When Co3O2F4 in P21/c (start: r²SCAN) is calculated with DFT (r²SCAN), the band gap of the r2SCAN run from which G0W0 starts is 0.44 eV. When ordered Hg0.75Zn0.25S in P-43m, #215 is calculated with r2SCAN, the bulk modulus is 63 GPa. We ran r2SCAN on Ba24Nb15O60(SO4) in R3m and found that its volume is 17.3 Å³/atom. We ran r2SCAN on SnTiSc in P4/nmm, #129 and found that its volume is 21.6 Å³/atom. We ran r2SCAN on Cu2O in Pn-3m, #224 and found that its energy of formation is -0.47 eV/atom. When it is measured, the formation enthalpy is -168.6 kJ/mol (cubic). We ran r²SCAN+rVV10 on RuBiO5 in P1, #1 and found that its net moment is 0.00 μB/atom. We ran r2SCAN on AlInMnSe4 in I-4, #82 and found that its largest atomic moment is 4.31 μB, its magnetisation is 0.00 T and its lead of parallel spins over the best other order is -6 meV per magnetic atom. When HfMgO3 in I4/mcm, #140 is calculated with HSE06, the energy of formation is -2.90 eV/atom. We ran r2SCAN on the (111) Co2B surface in I4/mcm, #140 and found that its work function is 4.70 eV. We ran r²SCAN+DMFT at 600 K with a fixed double counting, paramagnetic on Ta2Fe3Ge in P63/mmc (double counting: fixed, kelvin: 600) and found that its paramagnet's gap by DMFT is 0.0 eV. When Zn2BeTe3 in Cc is calculated with r²SCAN+rVV10, the energy of formation is -0.50 eV/atom. We ran RPBE on the (20-1) InCd2Sb5 surface in C2/m, #12 (remark: perhaps lowered by a distortion) and found that its surface energy is 0.14 J/m2. We ran r²SCAN+rVV10 on the (10-14) MgLa2GeO6 surface in R-3, #148 and found that its ionization energy is 6.39 eV. We ran r2SCAN on RhHf7Zr8O32 in P1 and found that its energy of formation is -3.54 eV/atom. We ran r2SCAN on the (100) surface of ScNiSn in Pnma (no spin) and found that its surface energy is 1.43 J/m2. We ran HSE06 on Ba2GdInSe5 in Cmc21 and found that its calculated least direct gap is 2.04 eV and its calculated band gap with spin-orbit coupling is 1.94 eV. In experiments on it, the band gap is 2.24 eV (diffuse reflectance).